We ran r2SCAN meta-GGA on Ag8Ge in C2/m and found that its a is 9.601 angstrom, its b is 8.661 angstrom, its c-axis length is 4.147 angstrom, its D_calc is 9.981 g/cm3, its average nearest-neighbor distance is 2.885 angstrom and its mean interatomic distance between germanium and its 12 nearest neighbouring atoms is 2.901 angstrom.
When LaSnSbO6 in P-31m is calculated with DFT (PBEsol), the ΔH_f is -2.22 eV atom⁻¹.
When a neutral B interstitial in Au3In4 in C2/m (28-atom cell) is calculated with DFT-LDA, the mean density of states in a window of roughly ±0.4 eV centred on E_F is 0.364 states/eV per atom.
When Ti substituting for La in LaCu3S3 in R-3 (1 in 4) is calculated with N12, the net spin magnetic moment per cell is 1.001 Bohr magnetons and the largest atomic spin magnetic moment is 0.829 Bohr magnetons.
We ran M06-SX on a neutral O interstitial in Pb2CdSeTe2 in P3m1 (24-atom cell) and found that its computed widest gap in the density of states around E_F is 1.086 eV and its computed gap between the highest occupied and lowest unoccupied levels is 1.086 eV.
When a neutral Se vacancy (site 4 of 4) in W2MoVSe8 in Pmm2 (24-atom cell) is calculated with r2SCAN+rVV10, the spin polarization near the Fermi level is 16.22 %, the net spin magnetic moment per cell is 1.966 Bohr magnetons and the largest atomic spin magnetic moment is 1.135 Bohr magnetons.
We ran r2SCAN meta-GGA on Au at the Cu position in PtAgCu2 in I4/mmm (1 in 16) and found that its mean density of states in a window of roughly ±0.4 eV centred on E_F is 0.286 states/eV per atom.
When neutral antisite Hf on the Nb sublattice in Hf2NbCr2C5 in R3m (40-atom cell) is calculated with r2SCAN meta-GGA, the average outward breathing displacement of the defect's nearest neighbours is 0.030 angstrom and the max. displacement of host atoms is 0.034 angstrom.
We ran DFT (PBEsol) on a neutral Sb monovacancy in Al5P4Sb in I-4 (40-atom cell) and found that its net spin magnetic moment per cell is 1 Bohr magnetons and its largest atomic spin magnetic moment is 0.058 Bohr magnetons.
When neutral antisite In on the Fe sublattice in FeNi2InC in P4/mmm (30-atom cell) is calculated with r2SCAN meta-GGA (remark: not the ground state), the average outward breathing displacement of the defect's nearest neighbours is 0.221 angstrom and the max. displacement of host atoms is 0.221 angstrom.
We ran WC on Na at the Si position in C40 tantalum disilicide (16.7% Na) and found that its mean density of states in a window of roughly ±0.4 eV centred on E_F is 0.476 states/eV per atom.
When the (11-20) face of TaCu2 in P6/mmm (8.4 Å film) is calculated with HSE06 hybrid DFT (remark: doubtful: it includes the strain energy of another functional's geometry), the surface energy σ is 2.39 J/m2.
When Co substituting for Ru in RuRh2Pd in P4/mmm (1 in 8) is calculated with r2SCAN meta-GGA, the a is 2.692 angstrom, the c-axis length is 7.673 angstrom, the ⟨d_NN⟩ (dopant site, 12-fold coordination) is 2.642 angstrom and the ΔV/V (per-atom volumes) is -0.395 %.
When NbW4CN4 in P3m1 is calculated with HSE06 hybrid DFT, the ΔH_f is -0.27 eV atom⁻¹.
Experimentally, undoped Ag2ZnSiS4 (Pc) has an optical gap of 3.28 eV (at an unstated temperature, by diffuse reflectance spectroscopy). We ran HSE06 hybrid DFT on Hg at the Zn position in Ag2ZnSiS4 in Pc (1 in 4) and found that its computed widest gap in the density of states around E_F is 2.681 eV and its computed gap between the highest occupied and lowest unoccupied levels is 2.681 eV.
When TiAlN in I-4m2 is calculated with HSEsol, the mean density of states in a window of roughly ±0.2 eV centred on E_F is 0.423 states/eV per atom.